We ran PET-OMat-S (machine-learned potential) on InGa₂PAs₂ in P3m1 (+2% uniaxial strain along [11-20]) and found that its volume is 25 Å³ per atom.
When TaNbTe₄ in P6̄m2 (-2% biaxial strain in the (0001) plane) is calculated with rev-vdW-DF2, the lattice constant a is 3.589 Å, the lattice constant c is 14.01 Å, the density is 8.332 g/cm³, the mean distance to the nearest neighbour is 2.792 Å, the shortest distance from Ta to its first shell of neighbours is 2.791 Å and the longest distance from Ta to its first shell of neighbours is 2.791 Å.
In experiments on PbSnO3 (Fd-3m) at ambient pressure, the band gap is 2.8 eV (powder, UV-vis diffuse reflectance). When cubic perovskite PbSnO3 in Pm-3m (at 2 GPa) is calculated with HSE06@PBE, the calculated band gap is 3.3 eV.
We ran PBEsol on AlInGa₂O₆ in P3̄m1 and found that its static dielectric constant is 17.
When YSc₂N₃ in Cmcm is calculated with MACE-MPA-0 (machine-learned potential), the formation energy is -1.8 eV per atom.
When MoSn₃S₈ in R3̄m (-1.2% biaxial strain in the (0001) plane) is calculated with r2SCAN, the volume is 23 Å³ per atom.
We ran r2SCAN+D3(BJ) on In₃Ga₂AlN₆ in Cm and found that its volume is 13 Å³ per atom.
When niobium digermanide in I4/mmm is calculated with PBEsol (remark: doubtful: differences from other cells or methods may come from unequal k-meshes, smearings or other settings), the lowest optical phonon at the zone centre (negative if imaginary) is 164.6 cm⁻¹.
When GeSi₃O₈ in Immm is calculated with GW (G0W0@PBE), the calculated band gap is 6.6 eV.
We ran MACE-MPA-0 (machine-learned potential) on Ta₄Ti₂N₃ in C2/m (remark: without LO-TO splitting) and found that its highest zone-center phonon is 572 cm⁻¹.
When Pb₂TiNbO₆ in P4/mmm is calculated with PBEsol, the density is 8.569 g/cm³, the mean distance to the nearest neighbour is 2.129 Å, the lattice constant a is 3.982 Å, the lattice constant c is 7.956 Å and the mean distance from the Pb site to its 12 nearest neighbours is 2.817 Å.
We ran SevenNet-l3i5 (machine-learned potential) on FeCoPdAu in Pmmm and found that its volume is 14 Å³ per atom.